strontium boride SrB₆ (Pm-3m, No. 221), -2.25% strain applied along the [110] axis | r2SCAN (remark: without LO-TO splitting) | ω_max(Γ): 1229 cm^-1
S (P3₂21, No. 154) | LDA (remark: doubtful: it relaxed to a cell whose proportions differ from the given one's by over 8%; without LO-TO splitting) | ω_max(Γ): 438 cm^-1; vs expt.: S (Fddd): highest zone-centre phonon 477 cm⁻¹ (the highest of the modes with A_g symmetry, below 20 K, by vibrational spectroscopy)
strontium manganese oxide Sr₃Mn₂O₅ (Cmmm, No. 65) | PBEsol | N(E) within ~0.2 eV of EF: 0.179 states/eV per atom | near-EF spin polarization: -21.86 % | maximum local spin moment: 3.129 μB
intermetallic Ru₄CoAu₄ (I4/mmm, No. 139) | HSE06 | N(E) within ~0.2 eV of EF: 0.484 states/eV per atom | near-EF spin polarization: 11.32 % | maximum local spin moment: 2.538 μB
paraelectric LiTaO₃ | HSE06 | computed energy band gap: 4.83 eV; vs expt.: LiTaO3 (R3c): band gap 4.64 eV (optical absorption edge)
ZrTiAs₂Se₂ (Imm2, No. 44) | LDA (VWN) | N(E) within ~0.4 eV of EF: 0.235 states/eV per atom
V2WMo2 (R-3m) | PET-OMat-S (machine-learned potential) (remark: without LO-TO splitting) | ω_max(Γ): 270 cm^-1
Pd5AuBi4 (Immm) | r2SCAN | distance from bismuth to the furthest atom in its first coordination sphere: 3.025 Å
intermetallic CaPb₂ (R-3m, No. 166) | PBEsol | B0: 33 GPa
TaW3Si8 (C2/m), +3.6% shear strain between [001] and [010] | PBEsol | N(E) within ~0.4 eV of EF: 0.216 states/eV per atom | strain energy Es: 10.28 meV per atom | σ_shear: 6.650 GPa
In3Al2P2N2As (Pm) | r2SCAN | shortest Al–X distance (X in the first shell): 1.886 Å | distance from aluminum to the furthest atom in its first coordination sphere: 2.495 Å
Fe2Sn (P-3m1), spins ferromagnetic | PBEsol | atomic volume: 13.7 Å^3/atom; vs expt.: Fe2Sn (P63/mmc): volume 13.45 Å³/atom (diffraction)
cubic double perovskite Sr₂AlNbO₆, +2.25% biaxial strain parallel to (111), zero out-of-plane strain | HSE06 (remark: doubtful: the result may have an error that comes from the set-up or the analysis) | hole conductivity effective mass (directional harmonic mean): 1.230 m0
intermetallic Hf₂Co₃Ni₄ (C2/m, No. 12), (010) in-plane biaxial strain of -0.8% | PBEsol | computed energy band gap: 0.00 eV
Fe3Ir2Ni5 (P3m1) | r2SCAN | N(E) within ~0.2 eV of EF: 1.139 states/eV per atom | near-EF spin polarization: -50.56 % | maximum local spin moment: 2.850 μB
Rb4TaNb3N8 (P-4), on the lattice of K4TaNb3N8 | PBEsol | hole conductivity effective mass (directional harmonic mean): 0.744 m0 | median energy of optical transitions: 4.871 eV